{"compound": "orthorhombic CaSiN2", "space_group": "P2_12_12_1, #19", "method": "PBEsol ΔSCF, scaled to measurement", "lowest Ce³⁺ 4f–5d absorption energy [eV]": 2.75, "Eem(Ce³⁺, 5d → 4f) [eV]": 2.50}
{"compound": "tetragonal Ga5Fe", "space_group": "I4/mcm, #140", "system": "(1 1 0) slab", "method": "r2SCAN meta-GGA", "γ_surf [J/m2]": 0.84}
{"compound": "hexagonal Hf5Te3", "space_group": "P6_3/mcm, #193", "system": "(11-21) slab", "method": "r2SCAN meta-GGA", "electron work function [eV]": 3.93}
{"compound": "orthorhombic Al7Ga8Ge2SiAs14", "space_group": "Fmm2, #42", "system": "(1 1 1) slab", "method": "r2SCAN meta-GGA", "adsorption energy of intact NH3 (r²SCAN) [eV]": -1.65}
{"compound": "CaMg15Ge16AsN31", "space_group": "P1", "method": "HSE06 hybrid DFT", "calculated E_gap [eV]": 3.19}
{"compound": "orthorhombic BiSbS3", "space_group": "Pnma, #62", "method": "HSE06+D3", "formation energy per atom [eV per atom]": -0.37}
{"compound": "monoclinic AlPt2NiFe2", "space_group": "P2/m, #10", "system": "(1 0 -1) slab", "method": "r2SCAN meta-GGA", "γ_surf [J/m2]": 1.95}
{"compound": "cubic In4SiS8", "space_group": "F-43m, #216", "method": "r2SCAN meta-GGA", "density [g cm⁻³]": 4.25, "E_coh [eV per atom]": 3.52}
{"compound": "Mg2BeS3", "space_group": "Cmc21", "method": "HSE06 hybrid DFT", "V/N [A^3/atom]": 19.5}
{"compound": "tetragonal AuCs2H2", "space_group": "I4/mmm, #139", "method": "r2SCAN+rVV10", "smallest principal value of the plasma frequency tensor [eV]": 1.33, "maximum directional plasma frequency ωp,max [eV]": 2.05, "a-axis plasma frequency [eV]": 2.05, "plasma frequency along the b axis [eV]": 2.05, "Drude plasma frequency for E ∥ c [eV]": 1.33, "vF (rms) [10⁵ m/s]": 3.64}
{"compound": "rhombohedral RhKGeSeS3", "space_group": "R-3, #148", "method": "HSE06 hybrid DFT", "calculated minimum direct band gap [eV]": 2.23, "calculated band-gap energy (incl. SOC) [eV]": 2.12}
{"compound": "trigonal Hf2InN3", "space_group": "P-3m1, #164", "method": "r2SCAN meta-GGA", "density [g cm⁻³]": 10.07, "energy above the convex hull of competing phases [meV/atom]": 144, "E_coh [eV per atom]": 6.24}
{"compound": "rhombohedral InAuO2", "space_group": "R-3m, #166", "method": "r2SCAN meta-GGA", "incompressibility [GPa]": 140}
{"compound": "Ba2CdMnO4", "space_group": "P3121", "system": "(10-11) surface", "method": "r2SCAN+U", "γ_surf [J/m2]": 0.75}
{"compound": "triclinic YSb4I15", "space_group": "P-1, #2", "system": "substitutional Sn on the Sb site (SnSb)", "method": "the study of a defect (r2SCAN+rVV10, against HSE06's band edges, with one trapped carrier's self-interaction removed)", "defect formation energy for a midgap Fermi level, minimized over the allowed atomic chemical potentials [eV]": 0.04}
{"compound": "CsBaTaO4", "space_group": "P4/nmm", "system": "(001) surface", "method": "HSE06, as a correction to r2SCAN+rVV10", "HSE06 ionization potential [eV]": 4.03, "EA (HSE06) [eV]": 0.46}